{"formula": "cubic Li-Pt-Sn compound LiPtSn", "sg": "F-43m", "xc": "r2SCAN", "E_f [eV/atom]": -0.59}
{"formula": "tetragonal PbHgSe2 (lead mercury selenide)", "sg": "P4/mmm", "xc": "HSE06", "remark": "doubtful: it includes the strain energy of another functional's geometry", "E_f [eV/atom]": -0.32}
{"formula": "Sn2C13Si", "sg": "P3m1", "xc": "PBEsol", "E_f [eV/atom]": 0.88}
{"formula": "tetragonal Ba4Bi2Se (barium bismuth selenide)", "sg": "I4/mmm", "xc": "r2SCAN", "E_f [eV/atom]": -1.36}
{"formula": "Ge4Sn2Te3Se3", "sg": "C2/m", "xc": "r2SCAN", "E_f [eV/atom]": -0.14}
{"formula": "In3AlSb2As2", "sg": "P3m1", "xc": "LAK", "E_f [eV/atom]": -0.35}
{"formula": "trigonal Sn2Mo2S3Se5", "sg": "P3m1", "xc": "rev-vdW-DF2", "E_f [eV/atom]": -0.37}
{"formula": "tetragonal Mn-Zn-Ga compound Mn5ZnGa4", "sg": "P4/mmm", "xc": "r2SCAN", "remark": "doubtful: it includes the strain energy of another functional's geometry", "E_f [eV/atom]": -0.16}
{"formula": "monoclinic C4Te6", "sg": "P21/c", "xc": "r2SCAN+D3(BJ)", "remark": "doubtful: it includes the strain energy of another functional's geometry", "E_f [eV/atom]": 0.81}
{"formula": "orthorhombic Cu2SiSe2S", "sg": "Cmc21", "xc": "r2SCAN", "E_f [eV/atom]": -0.41}
{"formula": "orthorhombic Cr2OSBr2", "sg": "Pmmn", "xc": "TM", "remark": "doubtful: it includes the strain energy of another functional's geometry", "E_f [eV/atom]": -1.09}
{"formula": "tetragonal CaCu4As2 (calcium copper arsenide)", "sg": "P42/mnm", "xc": "OFR2", "remark": "doubtful: it includes the strain energy of another functional's geometry", "E_f [eV/atom]": -0.39}
{"formula": "orthorhombic calcium zirconium trioxide (CaZrO3)", "sg": "Cmcm", "lab value": "CaZrO3 (Pnma): formation enthalpy -1776 kJ/mol (powder, 298.15 K, hydrofluoric acid solution calorimetry)", "xc": "PBEsol", "E_f [eV/atom]": -3.38}
{"formula": "orthorhombic Cu2SnSe2Te", "sg": "Imm2", "xc": "r2SCAN", "E_f [eV/atom]": -0.27}
{"formula": "Ni5Li2Sn", "sg": "I4/mmm", "xc": "vdW-DF-cx", "remark": "doubtful: it includes the strain energy of another functional's geometry", "E_f [eV/atom]": 0.05}
{"formula": "tetragonal Ag-Au-Al compound Ag2AuAl", "sg": "P4/mmm", "xc": "SCAN", "remark": "doubtful: it includes the strain energy of another functional's geometry", "E_f [eV/atom]": -0.11}
{"formula": "HfPtTe4", "sg": "P2/m", "xc": "r2SCAN+D3(BJ)", "E_f [eV/atom]": -0.59}
{"formula": "rhombohedral Ti4SiC5", "sg": "R3m", "xc": "SevenNet-0 (machine-learned potential)", "remark": "doubtful: it includes the strain energy of another functional's geometry", "E_f [eV/atom]": 0.05}
{"formula": "cubic Na-Hg compound NaHg", "sg": "Pm-3m", "lab value": "NaHg (Cmcm): formation enthalpy -42.6 kJ/mol (298 K)", "xc": "r2SCAN", "E_f [eV/atom]": -0.27}
{"formula": "triclinic Rb2PbHfSe4 (rubidium lead hafnium selenide)", "sg": "P-1", "case": "P-1 order", "xc": "r2SCAN", "E_f [eV/atom]": -1.35}
{"formula": "tetragonal Sr-In-La compound Sr4In5La", "sg": "P4/mmm", "xc": "HSE06", "E_f [eV/atom]": -0.49}
{"formula": "trigonal Ca3FeNb2O9 (calcium iron niobium oxide)", "sg": "P-3m1", "xc": "HSE06", "remark": "doubtful: it includes the strain energy of another functional's geometry", "E_f [eV/atom]": -2.72}
{"formula": "Ba3Ga2Ge2", "sg": "Immm", "xc": "PET-MAD-S 1.6 (machine-learned potential)", "E_f [eV/atom]": -0.70}
{"formula": "trigonal SnPt4S7Se3", "sg": "P3m1", "xc": "rev-vdW-DF2", "E_f [eV/atom]": -0.43}
{"formula": "tetragonal V-Co-Bi compound V4Co5Bi5", "sg": "I-4", "xc": "r2SCAN", "E_f [eV/atom]": 0.13}
{"formula": "orthorhombic Ni-Ir compound Ni3Ir", "sg": "Immm", "xc": "TM", "remark": "doubtful: it includes the strain energy of another functional's geometry", "E_f [eV/atom]": 0.13}
{"formula": "tetragonal calcium metastannate (CaSnO3)", "sg": "P4/mbm", "xc": "MACE-MPA-0 (machine-learned potential)", "E_f [eV/atom]": -2.34}
{"formula": "monoclinic Sr5LaN4 (strontium lanthanum nitride)", "sg": "C2/m", "xc": "PBEsol", "E_f [eV/atom]": -0.74}
{"formula": "tetragonal Sr-La-Mg compound SrLa3Mg4", "sg": "I41/amd", "xc": "r2SCAN+SOC", "remark": "doubtful: it includes the strain energy of another functional's geometry", "E_f [eV/atom]": -0.09}
{"formula": "ScHfN", "sg": "P-6m2", "xc": "RPA@r2SCAN", "E_f [eV/atom]": -1.26}
{"formula": "tetragonal Ti-Co-Ni compound TiCo2Ni", "sg": "I-4m2", "xc": "SevenNet-l3i5 (machine-learned potential)", "E_f [eV/atom]": -0.33}
{"formula": "trigonal Hf3Co2NiSi3 (hafnium cobalt nickel silicide)", "sg": "P3m1", "xc": "MACE-MPA-0 (machine-learned potential)", "E_f [eV/atom]": -0.40}